{"compound": "Cu(NH3)2Br", "space_group": "C2/c", "method": "DFT-HSE06", "calculated minimum direct band gap [eV]": 3.50, "calculated band gap with SOC [eV]": 3.49}
{"compound": "Cd3Sc2Ge3O12", "space_group": "Ia-3d", "method": "DFT-HSE06", "calculated minimum direct band gap [eV]": 4.22}
{"compound": "CdSnO3", "space_group": "Pnma", "method": "DFT-HSE06", "calculated minimum direct band gap [eV]": 2.61, "calculated band gap with SOC [eV]": 2.61, "crystal density [g/cc]": 7.68, "energy above the convex hull of competing phases [meV/atom]": 28, "measured": "band gap = 3.0 eV (powder), density = 7.615 g/cm³ (perovskite type, X-ray cell volume)"}
{"compound": "Zn(N3)2", "space_group": "P21/c", "method": "DFT-HSE06", "calculated minimum direct band gap [eV]": 5.29}
{"compound": "K2TeO3", "space_group": "P-3", "method": "DFT-HSE06", "calculated minimum direct band gap [eV]": 4.98, "calculated band gap with SOC [eV]": 4.73}
{"compound": "SiTeS", "space_group": "P-1", "method": "r2SCAN+D4", "calculated minimum direct band gap [eV]": 1.68}
{"compound": "β-HgS", "space_group": "F-43m", "method": "DFT-HSE06", "calculated minimum direct band gap [eV]": 0.39, "measured": "HgS (F-43m): optical gap = 0.54 eV (film, absorption edge from transmission and reflection)"}
{"compound": "In2Mo3O12", "space_group": "Pbcn", "method": "DFT-HSE06", "calculated minimum direct band gap [eV]": 5.66, "calculated band gap with SOC [eV]": 5.62, "crystal density [g/cc]": 3.68, "energy above the convex hull of competing phases [meV/atom]": -87}
{"compound": "SrSiO2(OH)2", "space_group": "P212121", "method": "DFT-HSE06", "calculated minimum direct band gap [eV]": 7.11}
{"compound": "CrGeTeO8", "space_group": "C2221", "method": "DFT-HSE06", "calculated minimum direct band gap [eV]": 3.50, "calculated band gap with SOC [eV]": 3.43}
{"compound": "Ba2AlTaO6", "space_group": "Fm-3m", "method": "DFT-HSE06", "calculated minimum direct band gap [eV]": 5.24, "calculated band gap with SOC [eV]": 5.14, "crystal density [g/cc]": 7.62, "energy above the convex hull of competing phases [meV/atom]": 18}
{"compound": "AgZn2InS4", "space_group": "I-4", "method": "DFT-HSE06", "calculated minimum direct band gap [eV]": 2.10, "calculated band gap with SOC [eV]": 2.10, "measured": "Ag0.5In0.5ZnS2 (alloy): optical gap = 1.95 eV (solid solution of ZnS and AgInS2)"}
{"compound": "Y2ScIrW2O12", "space_group": "P21", "method": "DFT-HSE06", "calculated minimum direct band gap [eV]": 2.39}
{"compound": "CoAlO3", "space_group": "P21/c", "method": "DFT-HSE06", "calculated minimum direct band gap [eV]": 3.84}
{"compound": "KSnP", "space_group": "P63mc", "method": "DFT-HSE06", "calculated minimum direct band gap [eV]": 1.47, "calculated band gap with SOC [eV]": 1.46}
{"compound": "Al2F7", "space_group": "R3m", "method": "DFT-HSE06", "calculated minimum direct band gap [eV]": 6.96}